Compound; Space group; System; measured; Functional; Remark; Result
As3Ga3N4Sb2; P3m1; at 1 GPa; -; r²SCAN+rVV10; -; density of states N(E) averaged over approximately EF ± 0.4 eV 0.314 states/eV per atom
L10 PtFe; P4/mmm; -; ordered moment = 2.8 μB (for Fe, by neutron diffraction, on a bulk sample); PBE; not the ground state; "density of states N(E) averaged over approximately EF ± 0.4 eV 1.026 states/eV per atom; maximum local spin moment 2.881 μ_B"
Ta3Nb5N8; P3m1; +3% biaxial strain in the (0001) plane, other dimensions held; -; PBEsol; -; "density of states N(E) averaged over approximately EF ± 0.4 eV 0.122 states/eV per atom; E(ε) − E(0) 46.65 meV per atom; average in-plane normal stress (+ tensile, − compressive) 22.09 GPa"
FeB-type HfSi; Pnma; -; -; PBE; -; density of states N(E) averaged over approximately EF ± 0.4 eV 0.272 states/eV per atom
Mo2WTaN2; P21/m; +3% uniaxial strain along [100]; -; PBE; -; density of states N(E) averaged over approximately EF ± 0.4 eV 0.334 states/eV per atom
ReMoW2Se8; Pm; -; -; PBE+D3(BJ); -; density of states N(E) averaged over approximately EF ± 0.4 eV 0.317 states/eV per atom
Zr3NbO8; Pmmm; -; -; PBEsol; doubtful; density of states N(E) averaged over approximately EF ± 0.4 eV 0.324 states/eV per atom
MoW2NbS8; Pmm2; +2% biaxial strain in the (010) plane; -; PBE+D3(BJ); -; "density of states N(E) averaged over approximately EF ± 0.4 eV 0.224 states/eV per atom; E(ε) − E(0) 11.53 meV per atom; average in-plane normal stress (+ tensile, − compressive) 5.207 GPa"